Computed values

Task: estimate the r²SCAN result for Ag3Pd5O12 (Immm).
Answer: largest local moment 0.24 μB, magnetization 0.04 T, Fermi-level spin polarization magnitude 55 % and E(lowest non-FM order) − E(FM) 4 meV per magnetic atom

Q: What does r2SCAN+U give for Rb2CuMnF6 (I4/mmm)?
A: The total magnetic moment per atom is 0.6 μB per atom.

Task: estimate the r2SCAN+D4 result for B4H4S6 (P-1).
Answer: volume per atom 17 Å3/atom

Task: estimate the DD-r2SCANH result for CaO2 (Pa-3).
Answer: energy by which the lowest direct gap exceeds the band gap with the DD-r2SCANH functional 0.00 eV

When Hg3Te2I2 (C2/c) is measured, the volume is 34.77 Å³/atom (diffraction).
Task: estimate the r2SCAN+D4 result for Hg3Te2I2 (I213).
Answer: volume per atom 36 Å3/atom

Task: estimate the r²SCAN result for Li2ZnO2 (I-42d).
Answer: total magnetic moment per atom 0.0 μB per atom

Q: What does PBE give for Mn3CuC (Pm-3m)?
A: The total magnetic moment per atom is 1.6 μB per atom.

Q: What does r2SCAN+rVV10 give for SnS2 (I-42d)?
A: The total magnetic moment per atom is 0.0 μB per atom.

Q: What does PBE give for ZrTa8Te (P4/nmm)?
A: The volume per atom is 20 Å3/atom.

When AgGaTe2 (I-42d) is measured, the formation enthalpy is -119.6 kJ/mol (298 K, EMF).
Task: estimate the HSE06 result for silver gallium telluride (I-42d).
Answer: enthalpy of formation -0.4 eV atom⁻¹

Task: estimate the PBE result for Os7ZnB2 (P-3m1).
Answer: total magnetic moment per atom 0.0 μB per atom

Task: estimate the PBE result for Cs2BaVBr6 (P21/c).
Answer: largest local moment 2.53 μB, magnetization 0.00 T and E(lowest non-FM order) − E(FM) -2 meV per magnetic atom